Computed values

At the PBEsol+SOC level, KCoBr3 (space group P63/mmc) (spins alternating (0001) planes) shows a net magnetic moment of 0.00 μB per atom. According to rVV10, C₁₂H₁₂Cl₄AuN₂ (space group No. 2) (at a pressure of 0.5 GPa) has a volume of 11.4 Å³ per atom. At the revTPSS level, LiAgCrO4 (space group I-4) (+1.2% uniaxial strain along [001]) shows an energy relative to the unstrained cell of 0.137 meV/atom and a uniaxial stress, positive in tension of 0.264 GPa. At the PBEsol level, InAl4P4N (space group Imm2) (remark: doubtful) shows a static dielectric constant of 12.2. As measured, SrZrO3 (Pnma) at ambient pressure has a volume of 13.79 Å³/atom (diffraction). At the rigid-ion Morse (force field) level, tetragonal perovskite strontium zirconium trioxide (at a pressure of 3 GPa) shows a volume of 13.9 Å³ per atom. In experiments on BiTe (tsumoite, hexagonal, P-3m1), the density is 8.16 g/cm³. At the r²SCAN level, bismuth monotelluride (BiTe) (space group No. 194) shows a density of 6.756 g/cm³, a mean distance to the nearest neighbour of 3.136 Å, a lattice constant a of 5.432 Å, a lattice constant c of 6.475 Å and a shortest distance from Bi to another atom of 3.136 Å. According to MACE-MPA-0 (machine-learned potential), yttrium orthoniobate (YNbO₄) (space group No. 141) has a shear modulus (Hill average) of 27.53 GPa, a Young's modulus (Hill average) of 76.86 GPa, an elastic constant C11 of 215.0 GPa, an elastic constant C12 of 74.15 GPa, an elastic constant C13 of 76.34 GPa and an elastic constant C33 of 224.1 GPa. At the LDA level, ZrAgZn₆ (space group No. 123) shows a computed band gap of 0.00 eV.